DFT results

Crystal, Space group, System, measured, Theory, Remark, Result
PtNi2, C2/m, -, -, GGA-PBE, -, magnetization M 0.58 μB per atom
ordered SnZr0.5Ti0.5O3, "P4mm, tetragonal", -, -, GGA-PBE, -, V/N 14.2 Å³ per atom
NaLiIr2O4, P2/m, -, -, MACE-MPA-0 (machine-learned potential), -, bulk modulus 111 GPa
InBCO, -, ultrathin sheet, -, GGA-PBE, doubtful, electron affinity (EA) 6.88 eV
CuGaSeTe, "P4/mmm, tetragonal", -, -, vdW-DF-C09, doubtful: it includes the strain energy of another functional's geometry, formation energy per atom -0.13 eV atom⁻¹
Bi2S3, "R-3m, rhombohedral", -, "Bi2S3 (orthorhombic, Pnma): band gap = 1.3 eV", GGA-PBEsol, -, calculated energy band gap 0.46 eV
VMoC, "P3m1, trigonal", +1% biaxial strain in the (11-20) plane, -, rev-vdW-DF2, -, V/N 11.9 Å³ per atom
ZrSnS2Se2, "Cm, monoclinic", -1.2% biaxial strain in the (100) plane, -, r2SCAN+D3(BJ), -, strain energy 3.120 meV atom⁻¹; direction-averaged in-plane stress σ_ip (positive for tension) -1.660 GPa
Al2Ga4P3As3, "P1, triclinic", -1% uniaxial strain along [010], -, PET-MAD-S 1.6+D3(BJ) (machine-learned potential), -, "strain energy 0.758 meV atom⁻¹; σ (uniaxial, tension positive) -1.153 GPa"
In2B3Sb5, R3m, -, -, GGA-PBE, -, "near-Fermi-level density of states (DOS, window half-width ≈ 0.2 eV) 0.466 states/eV per atom"
ZrSe2, "P-3m1, trigonal", -2% uniaxial strain along [1-100], -, MACE-MPA-0+D3(BJ) (machine-learned potential), -, wavenumber of the lowest-lying optical phonon at the Brillouin zone centre (negative if imaginary) 133.8 cm⁻¹
AlBN2, Amm2, -, -, r2SCAN+rVV10, -, calculated lowest direct band-gap energy E_dir 3.495 eV
V2TaNbO8, C2/m, -, -, GGA-PBEsol, -, "near-Fermi-level density of states (DOS, window half-width ≈ 0.4 eV) 0.525 states/eV per atom; spin polarization near the Fermi level 78.99 %; highest spin moment of any atom 1.475 μ_B"
ordered Mo0.5W0.5O3, "P4mm, tetragonal", -, -, HSE06@PBE, -, calculated energy band gap 1.81 eV
Pb2Ge2Se3Te3, Cm, -3% biaxial strain in the (001) plane, -, rVV10, -, calculated energy band gap 0.00 eV
wurtzite AlSb, -, -, -, PET-MAD-S 1.6 (machine-learned potential), -, elastic stiffness coefficient c44 21.38 GPa
AuIn4, "Ccce, orthorhombic", -2% biaxial strain in the (010) plane, -, vdW-DF2, -, V/N 30.8 Å³ per atom
Cu2NF, "P-4m2, tetragonal", +1.5% biaxial strain in the (001) plane, -, PET-OMat-S (machine-learned potential), -, V/N 12.1 Å³ per atom
Ge8SiC, "Imm2, orthorhombic", +2.25% shear strain between [100] and [010], -, DFT-LDA, -, "near-Fermi-level density of states (DOS, window half-width ≈ 0.2 eV) 0.103 states/eV per atom"
Li2SiWO6, "P4/m, tetragonal", -, -, PET-MAD-S 1.6 (machine-learned potential), -, wavenumber of the lowest-lying optical phonon at the Brillouin zone centre (negative if imaginary) -206.7 cm⁻¹
CoPd6Si, P4/mmm, -, -, GGA-PBE, doubtful: it includes the strain energy of another functional's geometry, formation energy per atom -0.12 eV atom⁻¹
InGa2B2N5, "I-4m2, tetragonal", -, -, PET-MAD-S 1.6 (machine-learned potential), -, V/N 9.6 Å³ per atom
CrAlO2Cl2, "Pmm2, orthorhombic", -, -, LDA+U, -, magnetization M 0.50 μB per atom
SnWSe4, "P2/m, monoclinic", -, -, rSCAN, doubtful: it includes the strain energy of another functional's geometry, formation energy per atom -0.31 eV atom⁻¹
ZnO, "P42/mnm, tetragonal", "-2.25% uniaxial strain along [100], other dimensions held", "unstrained ZnO (P63mc): highest zone-centre phonon = 551.7 cm⁻¹ (single crystal, 10 K, inelastic neutron scattering)", GGA-PBEsol, without LO-TO splitting, highest optical phonon frequency at Γ 586 cm⁻¹
YAlS3, "R32, rhombohedral", -, -, MACE-MPA-0+D3(BJ) (machine-learned potential), -, elastic stiffness coefficient c44 37.66 GPa; Voigt-Reuss-Hill Poisson ratio ν_VRH 0.332; polycrystalline longitudinal sound velocity 6.268 km/s; S-wave velocity of the polycrystalline material 3.141 km/s; Θ_D (elastic) 382.8 K
AgAl3, "P4/mmm, tetragonal", "-3% biaxial strain in the (001) plane, other dimensions held", -, GGA-PBEsol, -, strain energy 22.38 meV atom⁻¹; direction-averaged in-plane stress σ_ip (positive for tension) -8.053 GPa
TaOsAuZn, P4mm, at 8 GPa, -, GGA-PBEsol, -, lattice parameter along the a axis 3.309 Å; lattice parameter c 5.501 Å; volumetric mass density 17.46 g/cm³; average nearest-neighbour interatomic distance 2.549 Å; mean distance d_avg of the 14 nearest atoms from the Au site 2.930 Å
ordered In2.5Al0.5N2As, "Cm, monoclinic", -, -, GGA-PBEsol, doubtful, arithmetic mean of the Voigt and Reuss shear moduli 39.90 GPa; E_VRH 105.1 GPa; Voigt-Reuss-Hill Poisson ratio ν_VRH 0.317; H_V (empirical estimate) 6.025 GPa; polycrystalline longitudinal sound velocity 4.926 km/s; S-wave velocity of the polycrystalline material 2.550 km/s
NbWS4, "Cm, monoclinic", -, -, PBE+D3(BJ), -, "near-Fermi-level density of states (DOS, window half-width ≈ 0.2 eV) 0.452 states/eV per atom"
NaLaTi2O6, "P4/mmm, tetragonal", -, -, optB88-vdW, doubtful: it includes the strain energy of another functional's geometry, formation energy per atom -3.44 eV atom⁻¹
InSc2N3, "P-3m1, trigonal", on the lattice of YSc2N3, -, GGA-PBE, -, average nearest-neighbour interatomic distance 2.307 Å; mean distance d_avg of the 6 nearest atoms from the In site 2.373 Å